Simulation summary

| compound | space group | case | functional | remark | result | observed |
|---|---|---|---|---|---|---|
| tetragonal Fe5Co3Pd2 | P4/mmm | (101)-oriented surface, film 8.1 angstroms in thickness | r2SCAN meta-GGA | doubtful: the result may have an error that comes from the set-up or the analysis | highest spin moment of any atom 3.396 μ_B | - |
| orthorhombic Ga4PAs2Sb | Amm2 | neutral antimony vacancy (V_Sb), 32-atom host supercell | r²SCAN+D3(BJ) | doubtful: the result may have an error that comes from the set-up or the analysis | highest spin moment of any atom 0.095 μ_B | - |
| tetragonal NiNbO4 | I4_1md | (100)-oriented surface, film 9.8 angstroms in thickness | HSE06 hybrid DFT | - | highest spin moment of any atom 1.638 μ_B | - |
| trigonal Sn6GeSi5 | P3m1 | neutral tin vacancy (V_Sn) (site 3 of 6), 36-atom host supercell | rMS-RPBEl | - | highest spin moment of any atom 0.000 μ_B | - |
| monoclinic Na2Li2NpO5 | Cm | - | HSE12s | - | highest spin moment of any atom 1.036 μ_B | - |
| Cs3FeBr5 | I4/mcm | - | DFT-LDA | - | highest spin moment of any atom 3.396 μ_B | - |
| cubic RbKMnF6 | F-43m | (110)-oriented surface, film 11.8 angstroms in thickness | r2SCAN meta-GGA | - | highest spin moment of any atom 2.572 μ_B | - |
| YScCr2O8 | I-4m2 | (100) surface, 3.5 Å film | HSE06 hybrid DFT | - | highest spin moment of any atom 0.855 μ_B | - |
| tetragonal vanadyl molybdate (VMoO5) | P4/n | - | r²SCAN+rVV10 | - | highest spin moment of any atom 0.961 μ_B | ordered moment = 0.41 μB (for V, 2 K, neutron powder diffraction) |
| RbK2TeH | P4/mmm | Bi substituting for Te, 1 in 8 | r2SCAN meta-GGA | doubtful | highest spin moment of any atom 0.656 μ_B | - |
| tetragonal plutonium oxychloride (PuOCl) | P4/nmm | (100)-oriented surface, film 9.8 angstroms in thickness | DFT (PBEsol) | - | highest spin moment of any atom 4.306 μ_B | - |
| monoclinic TiVO4 | C2/m | (001)-oriented surface, film 6.2 angstroms in thickness | PBEsol+SOC | - | highest spin moment of any atom 0.880 μ_B; maximum absolute local orbital moment 0.010 μ_B | - |
| monoclinic KGdPdO3 | C2/m | - | HSEsol | - | highest spin moment of any atom 6.923 μ_B | - |
| tetragonal europium vanadate (EuVO4) | I4_1/a | (001)-oriented surface, film 5.7 angstroms in thickness | DFT (PBEsol) | - | highest spin moment of any atom 6.067 μ_B | - |
| hexagonal CmCl3 | P6_3/m | (10-10)-oriented surface, film 19.1 angstroms in thickness | HSE12 | - | highest spin moment of any atom 6.794 μ_B | - |
| orthorhombic K3H2F | Immm | selenium atom occupying a fluorine lattice site (Se_F), substitution level 1/5 | HSE06 hybrid DFT | doubtful: differences from other cells or methods may come from unequal k-meshes, smearings or other settings | highest spin moment of any atom 0.725 μ_B | - |
| orthorhombic Ti2VO6 | Pnnm | (001)-oriented surface, film 12.4 angstroms in thickness | r2SCAN meta-GGA | - | highest spin moment of any atom 0.793 μ_B | - |
| trigonal K3Ta2FeO9 | P-3m1 | - | TM | - | highest spin moment of any atom 2.158 μ_B | - |
| Cs2UBr6 | Fm-3m | - | r2SCAN meta-GGA | - | highest spin moment of any atom 2.109 μ_B | - |
| trigonal Cs2LiCrBr6 | P-3m1 | (10-10)-oriented surface, film 12.9 angstroms in thickness | r2SCAN meta-GGA | - | highest spin moment of any atom 3.035 μ_B | - |
| monoclinic Ca2MnBr6 | C2/m | freestanding sheet, 2-layer slab | HSE12s | - | highest spin moment of any atom 4.718 μ_B | - |
| B2 MnPd | Pm-3m | sodium atom occupying a palladium lattice site (Na_Pd), substitution level 1/16 | r²SCAN+rVV10 | doubtful: the result may have an error that comes from the set-up or the analysis | highest spin moment of any atom 4.266 μ_B | - |
| tetragonal nickel antimonate (NiSb2O6) | P4_2/mnm | (100)-oriented surface, film 9.3 angstroms in thickness | DFT (PBEsol) | - | highest spin moment of any atom 1.551 μ_B | - |
| 2H-molybdenum diselenide | P6_3/mmc | calcium atom occupying a molybdenum lattice site (Ca_Mo), with 12.5% calcium | rVV10 | - | highest spin moment of any atom 0.423 μ_B | - |
| triclinic Mn4ZrTiSe8 | P-1 | - | HSE06 hybrid DFT | - | highest spin moment of any atom 4.455 μ_B | - |
| rhombohedral FrOsF6 | R-3 | (11-20)-oriented surface, film 4.0 angstroms in thickness | r2SCAN meta-GGA | - | highest spin moment of any atom 1.670 μ_B | - |
| trigonal Cs2NaMnH6 | P-3m1 | (11-20)-oriented surface, film 6.2 angstroms in thickness | DFT (PBEsol) | - | highest spin moment of any atom 1.667 μ_B | - |
| orthorhombic AgCd2GaS4 | Pmn2_1 | bismuth atom occupying a sulfur lattice site (Bi_S) (site 3 of 3), substitution level 1/16 | HISS | doubtful: differences from other cells or methods may come from unequal k-meshes, smearings or other settings | highest spin moment of any atom 0.275 μ_B | - |
| orthorhombic VNbO4 | Cmm2 | (100)-oriented surface, film 6.6 angstroms in thickness | GAM | - | highest spin moment of any atom 1.557 μ_B | - |
| trigonal SrCoAsO6 | P312 | (11-20)-oriented surface, film 9.7 angstroms in thickness | GAM | - | highest spin moment of any atom 1.249 μ_B | - |
| ZrHf2Ta2Co | I-4m2 | - | r2SCAN meta-GGA | doubtful | highest spin moment of any atom 1.429 μ_B; E_mix (ref. ZrHf4Co and ZrTa4Co, both P4/mmm) -27.98 meV per atom | - |
| tetragonal MnIr2Co | P4/mmm | chromium atom occupying a manganese lattice site (Cr_Mn), substitution level 1/8 | r2SCAN meta-GGA | doubtful | highest spin moment of any atom 3.532 μ_B | - |